Simulation summary

Within PET-OMat-S (machine-learned potential), LaScSb4 (space group No. 38) is found to have a volume of 27.5 Å³/atom.
As measured, Na3CoO3 (P-1) has a volume of 13.78 Å³/atom (diffraction). Na3CoO3 (space group No. 217) was studied in SevenNet-l3i5 (machine-learned potential), where its volume equals 15.7 Å³/atom.